Calculated properties

crystal  space group  system  method  remark  electron work function [eV]  observed
NiPtSi2(010)  Pmc2_1  11.6 Å thin film  AM05  -  4.50  -
Zr3Ti2C5  C2/m  (010) surface, 6.9 Å film  PBE  -  3.97  -
MoSiC2  P63mc  (11-20) surface, 4.7 Å film  PBE  -  4.67  -
HfSrTe6  Amm2  sheet, number of layers: 2  LDA  doubtful  5.28  -
CuAg(001)  C2/m  4.3 Å thin film  vdW-DF-C09  doubtful  4.62  -
ZrTiN  Pmn21  (100) surface, 7.9 Å film  r²SCAN  -  3.04  -
TiNbAlC  P-6m2  (11-20) surface, 7.7 Å film  PBE  -  3.44  -
Cu(001)  -  7.1 Å thin film  LDA  -  4.97  work function 4.6 eV (single crystal, (001) face)
SnAuLi(11-20)  P6_3/mmc  4.7 Å thin film  PBE  -  4.08  -
LaCoSi  -  (100) film, about 8 Å thick (on the ordered crystal's own axes), with As for the outermost Si  r²SCAN  -  2.65  -
MoWTe4  -  As_Te center (site 4 of 4) in a sheet, 4.17% As doping  PBEsol  -  4.41  -
CuO  P42/mmc  (101) surface, 10.3 Å film  PBE  -  5.46  CuO (C2/c): work function 5.34 eV (photoelectric threshold of semiconductor, surface possibly not fully clean)
SnGeO4  -  (001) film, ~8 Å slab cut parallel to {101} of the tetragonal parent structure, with Se occupying the outermost O sites  WC  -  5.38  -
WTa(100)  Cmmm  11.2 Å thin film  PBEsol  -  4.12  -
hcp Ru  P63/mmc  (0001) surface, 6.4 Å film  PBE  -  4.97  work function 5.52 eV (single crystal, (0001) face, photoemission)
CuNi(100)  C2/m  4.0 Å thin film  vdW-DF-C09  -  5.17  -
TiN(110)  -  5.9 Å thin film  PBEsol  -  3.36  TiN (Fm-3m): work function 4.7 eV
SnInAg(11-20)  P3m1  8.5 Å thin film  PBE  -  4.07  -
Zr2N  P42/mnm  (001) surface, 8.2 Å film  LDA  -  2.72  -
D019 SnMg3(0001)  -  12.9 Å thin film  r²SCAN  -  3.59  -
tetragonal Fe2BaAs2(100)  -  7.8 Å thin film  RPBE  doubtful  3.01  Fe2BaAs2 (122-type iron arsenide, I4/mmm): work function 1.8 eV ((001) face, photoemission spectroscopy)
ZrTiSi4  F222  (110) surface, 4.3 Å film  PBE  doubtful  3.65  -
hcp Sr(10-10)  P6_3/mmc  3.6 Å thin film  optB86b-vdW  -  2.63  Sr (Fm-3m): work function 2.74 eV (mean of literature values, surface cleanliness less certain)
Ti2ZrC3(10-10)  P-3m1  11.0 Å thin film  r²SCAN  -  3.98  -